Benchmark for (C8H12N2)(C2H2O4) (P-1)

Volume. Calculations give 8.34 Å³/atom with r2SCAN+rVV10. In the lab it is 8.88 Å³/atom (100 K, diffraction) and 8.90 Å³/atom (100 K, diffraction).